Computed values

- Ga3AlO6 in Cm, +1% uniaxial strain along [001]: DFT-LDA calculated smallest direct gap 2.718 eV; vs observed: Al0.5Ga1.5O3 (alloy, monoclinic beta, C2/m): band gap = 5.15 eV (film, XPS energy loss onset)
- Ge₅Si in No. 44: r²SCAN0 calculated smallest direct gap 2.130 eV
- ZrSSe in No. 156, keeping the SnSSe lattice: r2SCAN meta-GGA calculated smallest direct gap 1.466 eV
- BeKSb in No. 186: DFT (PBEsol) calculated smallest direct gap 0.558 eV
- Ga3O4Cl in P4/mmm: DFT (PBEsol) (remark: doubtful: the gap is so narrow that the bands may be crossed or inverted) calculated smallest direct gap 0.458 eV
- SnCdMgGeO₆ in No. 146: DFT-LDA calculated smallest direct gap 1.660 eV
- HfSnS2Se2 in P3m1, -0.75% uniaxial strain along [11-20]: GW (G0W0@PBE) calculated smallest direct gap 2.058 eV
- ZnMg₃Se₄ in No. 65: PBE+D3 calculated smallest direct gap 0.667 eV
- Bi₂BrICl₄, 2D form, biaxially strained in plane by +1.5%: DFT (PBE) calculated smallest direct gap 3.095 eV
- MgGe₂ZrO₅ in No. 156, ε_biax = +1.5% in the (0001) plane, all other strains zero: HSE06@PBE calculated smallest direct gap 2.660 eV
- TiHfO₄ in No. 31, +3.38% [001]/[010] shear strain: DFT (PBE) calculated smallest direct gap 3.480 eV
- AlGaAsSb in No. 25, uniaxial ε_[100] = +2%, ε⊥ = 0: B3LYP calculated smallest direct gap 1.168 eV
- SnMgO₂ in No. 99: r2SCAN meta-GGA calculated smallest direct gap 2.321 eV
- Al₃GaIn₂N₆ in No. 8, +1.5% [100]/[010] shear strain: HSE06@PBE calculated smallest direct gap 2.814 eV
- Ge₂As₂Te₅ in No. 164, -0.75% uniaxial strain parallel to [112̄0]: HSE06@PBE calculated smallest direct gap 0.555 eV
- Ta₂LuYO₈ in No. 3: SCAN calculated smallest direct gap 4.914 eV
- Zr₂PbBaO₆ in No. 25: DFT (PBE) calculated smallest direct gap 3.544 eV
- In2Ga2P3As in Pm: DFT (PBE) calculated smallest direct gap 0.385 eV
- AlN in P-6m2: HSE06@PBE calculated smallest direct gap 2.886 eV; vs observed: AlN (F-43m): smallest direct gap = 5.93 eV (film, spectroscopic ellipsometry)
- Cs₃BrI₂ in No. 12, under 1.5 GPa pressure: DFT (PBEsol) calculated smallest direct gap 3.967 eV
- Ga₂TeSe in No. 164, -0.75% uniaxial strain parallel to [11̄00]: PBE0 calculated smallest direct gap 1.871 eV; vs observed: GaTe0.5Se0.5 (alloy, monoclinic, C2/m): band gap = 1.8 eV (nanostructure, photoluminescence)
- Pt₂SnS₆ in No. 162, +2% (0001) biaxial strain: HSE06@PBE calculated smallest direct gap 1.310 eV
- GeSi₃ in No. 10, +0.5% uniaxial strain parallel to [100]: GLLB-SC calculated smallest direct gap 0.768 eV
- InRbClBr in No. 99: DFT (PBE) calculated smallest direct gap 2.853 eV
- HgO in No. 154, +0.75% (0001) biaxial strain: PBEsol+D3(BJ) calculated smallest direct gap 1.326 eV
- TaAlPb₂O₆ in No. 123: GW (G0W0@PBE) calculated smallest direct gap 2.850 eV
- In₃P₂As in No. 44: r²SCANh+D4 calculated smallest direct gap 1.210 eV
- AlB₅N₆ in No. 187: HSE06 hybrid DFT calculated smallest direct gap 4.673 eV
- h-BN, +2% (0001) biaxial strain: GW (G0W0@LDA) calculated smallest direct gap 4.768 eV; vs observed: BN (hexagonal (layered), P63/mmc): smallest direct gap = 6.42 eV (film, 300 K, photocurrent excitation spectroscopy)
- wurtzite CdTe in P63mc: HSE06 hybrid DFT calculated smallest direct gap 1.480 eV; vs observed: CdTe (P63mc): band gap = 1.47 eV (film, UV-Vis absorption)
- Ga4Te2SeS in P3m1: PBEsol+D3(BJ) calculated smallest direct gap 0.244 eV
- BiAlO3 in R3m, -2.4% biaxial strain in the (0001) plane: revTPSS calculated smallest direct gap 2.680 eV